DFT results

| Compound | Symmetry | System | experiment | Functional | Remark | Result |
|---|---|---|---|---|---|---|
| In4TeS3 | - | sheet | - | PBEsol | doubtful | electron affinity 3.89 eV |
| CuPt-type InAlP₂ | - | (112̄0) face, 4.0 Å film | - | PBE+D3(BJ) | - | ionization potential 5.76 eV |
| orthorhombic tellurium (Te) | Cmmm | (100) face, 6.8 Å film | - | r2SCAN | doubtful | density of states within about 0.2 eV of the Fermi level 0.320 states/eV per atom |
| cubic intermetallic LiAg₇ | Fm3̄m | Ni_{Ag} center (next to 12 Ag), 1 in 28 | - | LDA | - | substitution energy 0.60 eV |
| cubic titanium (Ti) | Fm3̄m | - | Ti (P63/mmc): volume 17.66 Å³/atom (diffraction) | MACE-MPA-0 (machine-learned potential) | - | volume 17.4 Å³ per atom |
| Al3P2As | P3m1 | (11-20) surface, 3.9 Å film | - | LDA | - | ionization potential 6.06 eV |
| rock-salt columbium carbide | - | - | a = 4.454 Å, density 7.85 g/cm³ (face-centred cubic, theoretical density) | PBE | - | lattice constant a 4.483 Å; density 7.733 g/cm³; mean distance to the nearest neighbour 2.242 Å; mean distance from C to its 6 nearest neighbours 2.242 Å |
| orthorhombic intermetallic MgCuAg | Imma | - | - | r2SCAN | doubtful: it includes the strain energy of another functional's geometry | energy of mixing from MgCu2 and MgAg2 in the Fd-3m structure 30.03 meV/atom |
| In3ScAl2N6 | P31m | Hg substituting for In, 1 in 9 | - | r2SCAN | - | net spin moment of the cell 1 μB; largest spin moment on one atom 0.206 μB |
| IrTe2 | Pa-3 | - | IrTe2 (C2/m): band gap 0 eV (a metal, no gap) | PBE | - | theoretical band gap 0.00 eV |
| tetragonal vanadium iron nitride VFeN₂ | P4̄m2 | W_{V} center, 1 in 8 | - | PBEsol | - | substitution energy 1.70 eV |
| tetragonal WGeSi | I4mm | - | - | MACE-MPA-0 (machine-learned potential) | - | bulk modulus 214 GPa |
| TiTaWN3 | P3m1 | neutral O interstitial, 24-atom cell | - | PBEsol | doubtful: the average over energy may be far from the value at the Fermi level itself, and can even change the other way | density of states within about 0.4 eV of the Fermi level 0.243 states/eV per atom |
| rhombohedral hafnium chloronitride (HfNCl) | R3̄m | neutral V_{Hf} center, under +1.6% of biaxial strain in the (0001) plane (on the ordered crystal's own axes), 24-atom cell, from the pure elements | - | r2SCAN+rVV10 | doubtful: it includes the strain energy of another functional's geometry | defect formation energy 12.52 eV |
| rutile chromium(IV) oxide | P4₂/mnm | (001) face, 7.2 Å film | - | r2SCAN | - | electron affinity 6.31 eV |
| orthorhombic magnesium titanium nitride MgTiN₂ | Pnma | vanadium-on-Ti substitution, 25% V | - | r2SCAN | - | net spin moment of the cell 1 μB; largest spin moment on one atom 0.792 μB |
| MnFe3Pt5Ni7 | P2 | - | - | PBEsol | - | mean distance from Fe to its 12 nearest neighbours 2.586 Å; mean distance from Mn to its 12 nearest neighbours 2.623 Å |
| monoclinic TiGe₂O₆ | C2 | (001) face, 17.3 Å film | - | r2SCAN+rVV10 | - | theoretical band gap 4.20 eV |
| CrMnSe2 | P-3m1 | (10-10) surface, 9.9 Å film | - | PBE | not the ground state | density of states within about 0.2 eV of the Fermi level 0.567 states/eV per atom; spin polarisation near the Fermi level 4.93 %; largest spin moment on one atom 3.996 μB |
| Nb2Se3SBr4 | Cm | - | - | PBE | - | theoretical band gap 0.78 eV |
| trigonal intermetallic Pd₂AuInSn | P3m1 | Fe_{Pd} center (next to 3 Au, 2 In, 3 Pd and 3 Sn), 1 in 12 | - | r2SCAN | doubtful | net spin moment of the cell 2.542 μB |
| KTiSe2 | R3m | (11-20) surface, 7.5 Å film | - | PBE | - | ionization potential 2.33 eV |
| tetragonal intermetallic AgCuIn₄ | I422 | - | - | PBE | - | energy of formation -0.01 eV per atom |
| tetragonal Zn₅S₃Se₂ | I4̄m2 | - | - | r2SCANh+D4 | - | theoretical widest gap near the Fermi level 2.897 eV; theoretical gap between filled and empty levels 2.897 eV |